At the PET-OMAD-S (machine-learned potential) level, RuSiO4 (Cmmm) shows a volume of 9.1 Å³/atom.

At the AM05 level, V2Mn2C3 (C2/m) shows a calculated band gap of 0.00 eV.

According to HSE06+BSE, delafossite AgAlO2 (R-3m) (-1.5% uniaxial strain along [11-20]) has a median energy of the optical transitions of 5.328 eV.

At the GGA-PBEsol level, Nb2GaAl3 (R-3m) shows a bulk modulus of 149 GPa.

At the GGA-PBEsol level, CsCl-type IrAl (+0.75% uniaxial strain along [001]) shows a volume of 13.4 Å³/atom.

According to MS-B86bl, ReNi7 (P-6m2) has a formation energy of 0.07 eV/atom.

According to r²SCAN, NbCo4Ti5 (P4/mmm) has a formation energy of -0.33 eV/atom.

At the WC level, NiMoH6 (R-3m) (remark: doubtful: it includes the strain energy of another functional's geometry) shows a formation energy of 0.26 eV/atom.

At the HSE06+D3 level, C7H3ClN2O2 (P-1) (+0.75% biaxial strain in the (001) plane) shows a lattice constant a of 7.243 Å, a lattice constant b of 7.786 Å, a lattice constant c of 7.706 Å, a density of 1.573 g/cm³, a mean distance to the nearest neighbour of 1.222 Å and a shortest distance from H to its first shell of neighbours of 1.080 Å. In experiments on C7H3ClN2O2 (P-1), a = 7.226, b = 7.761, c = 7.797 Å (single crystal, 294 K, single-crystal X-ray diffraction, on the paper's own axes).

At the GGA-PBEsol level, Au4In (Imma) shows a density of states within about 0.2 eV of the Fermi level of 0.302 states/eV per atom.

At the HSE level, PbHg2S3 (P3m1) (remark: doubtful) shows a hole mass (harmonic mean over directions) of 0.716 m_e.

According to HSEsol, RbN3 (R-3m) (remark: doubtful) has a hole mass (harmonic mean over directions) of 2.144 m_e.

According to MEAM (force field), MnNi4 (I4/m) has a shear modulus (Hill average) of 75.39 GPa, a Young's modulus (Hill average) of 199.0 GPa, an elastic constant C11 of 266.9 GPa, an elastic constant C12 of 134.6 GPa, an elastic constant C13 of 151.5 GPa and an elastic constant C33 of 245.7 GPa. As measured, MnNi4 (alloy, Fm-3m) has a Young's modulus of 191 GPa (nanoindentation).

According to HISS, Sc5Ge3 (P6_3/mcm) (+2.4% uniaxial strain along [1-100], other dimensions held) has a calculated band gap of 0.00 eV.

At the LDA level, ZrMnIrSn (F-43m) (on the lattice of TiMnIrSn) shows a largest spin moment on one atom of 0.000 μB.

According to r2SCAN+D3(BJ), C4N5Se3 (P-1) (at 4.5 GPa) has a lattice constant a of 3.984 Å, a lattice constant b of 8.274 Å, a lattice constant c of 9.698 Å, a density of 3.927 g/cm³, a mean distance to the nearest neighbour of 1.473 Å and a mean distance from the Se site to its 2 nearest neighbours of 1.811 Å.

At the r2SCAN+D3(BJ)-ATM level, Rb2TeSeS4 (P1) (-1.2% uniaxial strain along [001]) shows a volume of 30.6 Å³/atom.

At the HSE level, CdCo3O4 (R-3m) shows a largest spin moment on one atom of 2.624 μB.

At the PET-MAD-S 1.6 (machine-learned potential) level, MoAsP (Pca2_1) (-1% biaxial strain in the (001) plane) shows a volume of 15.9 Å³/atom.

According to HSE06+D3, SeS (P1) (+2% biaxial strain in the (001) plane) has a longest distance from S to its first shell of neighbours of 2.206 Å and a strain normal to the (001) plane of -0.221 %.

According to GGA-PBEsol, Fe6PtPd (Fm-3m) (+1.5% uniaxial strain along [001]) has a volume of 12.4 Å³/atom.

At the HSE level, U2BiN2 (I4/mmm) (+2.4% biaxial strain in the (001) plane) shows a density of states within about 0.2 eV of the Fermi level of 0.475 states/eV per atom, a spin polarisation near the Fermi level of 61.70 % and a largest spin moment on one atom of 1.409 μB.

According to MACE-MPA-0 (machine-learned potential), Sr2ZrBiO6 (P21/c) (+0.75% uniaxial strain along [010]) has an energy relative to the unstrained cell of 0.395 meV/atom and a uniaxial stress, positive in tension of 1.119 GPa.

At the SevenNet-l3i5 (machine-learned potential) level, CeLi2Au3 (P4/mmm) shows a lowest optical phonon at the zone centre (negative if imaginary) of 45.42 cm⁻¹.

According to GGA-PBEsol, FeCu (P4/mmm) has a volume of 11.3 Å³/atom.

According to r²SCAN, hexagonal Mn3Sn (P6_3/mmc) (at 2 GPa) has a lattice constant a of 5.698 Å, a lattice constant c of 4.562 Å, a density of 7.341 g/cm³ and a mean distance to the nearest neighbour of 2.803 Å. Measurements on Mn3Sn (Ni3Sn (D0_19) type, P63/mmc) at ambient pressure find a = 5.665, c = 4.533 Å (Mn-saturated at 490-640 C, X-ray diffraction).

At the GGA-PBEsol level, TaNbN2 (Cm) (at 6 GPa) shows a density of states within about 0.2 eV of the Fermi level of 0.261 states/eV per atom.

At the LDA level, MnFe3 (R-3m) shows a net magnetic moment of 1.69 μB/atom.

According to GGA-PBEsol, Ti3Sn2N5 (C2/m) (-3% biaxial strain in the (010) plane, other dimensions held) has a density of states within about 0.2 eV of the Fermi level of 0.450 states/eV per atom, an energy relative to the unstrained cell of 21.13 meV/atom and a mean in-plane stress, positive in tension of -9.461 GPa.

At the GGA-PBEsol level, CaCrMoO6 (Cm) shows a density of states within about 0.2 eV of the Fermi level of 0.403 states/eV per atom, a spin polarisation near the Fermi level of 96.02 % and a largest spin moment on one atom of 1.375 μB.

According to r2SCAN+D3(BJ), B3N2P (Fmm2) (at 2 GPa) has a longest distance from P to its first shell of neighbours of 1.850 Å and a change in volume of -5.559 %.

According to PET-OMat-S (machine-learned potential), Co4Cu5Ni (P2/m) (remark: without LO-TO splitting) has a highest zone-center phonon frequency of 273 cm-1.